DFT results

Compound; Symmetry; Case; Method; Remark; Result; lab value
PtSe2; P-3m1; -; revTPSS; the same as without the splitting, since it is a metal in revTPSS; highest phonon at Γ with LO-TO splitting 223 cm⁻¹; -
L21 Ru2HfSn; -; -; vdW-DF2; -; formation energy -0.46 eV per atom; -
ScCl3; R-3; -; B3LYP; it relaxed far from the starting structure; computed least direct gap 5.72 eV; -
corundum-type chromia; -; -; optB86b-vdW; without LO-TO splitting; highest zone-center phonon 634 cm⁻¹; -
cubic perovskite strontium germanate; -; -; LDA; -; bulk modulus 199 GPa; bulk modulus 203 GPa (powder, synchrotron X-ray diffraction at 22-55 GPa)
cadmium antimonide; #61; -; r²SCAN+D4; -; "lattice constant a 6.506 Å; lattice constant b 8.291 Å; lattice constant c 8.591 Å"; a = 6.47 Å (300 K, on the paper's own axes)
TiMn2; #194; -; SCAN; -; volume 13.7 Å³ per atom; volume 13.38 Å³/atom (diffraction)
zinc-blende InP; F-43m; -; revTPSS; -; lattice constant a 5.909 Å; a = 5.87 Å (cubic, single crystal)
1T-zirconium disulfide; -; using the r2SCAN-rVV10 relaxed structure; r²SCAN+rVV10 with independent particles and G0W0's gap, at long wavelengths; -; "refractive index 2.79; birefringence 0.371"; refractive index 3.14 (in the basal plane)
aluminum tungstate; #60; -; HSEsol; the highest of several in any direction; LO phonon at Γ 1089 cm⁻¹; -
dicalcium cuprate; #71; -; B3LYP; -; spin moment of Cu 0.60 μB; ordered moment 0.09 μB (quasi one-dimensional corner-sharing Cu-O chain structure, single crystal, for Cu, zero-field muon spin relaxation)
Li2In2SiSe6; #9; using the r2SCAN-rVV10 relaxed structure; DD-r²SCANH with spin-orbit coupling; -; computed least direct gap 2.91 eV; optical gap 2.54 eV (at an unstated temperature)
aluminate sodalite Ca4Al6WO16; #217; -; BEEF-vdW; -; computed least direct gap 4.05 eV; -
Ruddlesden-Popper Sr2TiO4; I4/mmm; -; PBE0; -; computed least direct gap 4.50 eV; -
D022 VPt3; -; -; HSEsol; -; formation energy -0.57 eV per atom; formation enthalpy -110 kJ/mol (direct synthesis calorimetry at 1473 K)
CsBa2SnS4Cl; #14; -; PBEsol; -; volume 30.1 Å³ per atom; volume 30.44 Å³/atom (153 K, diffraction)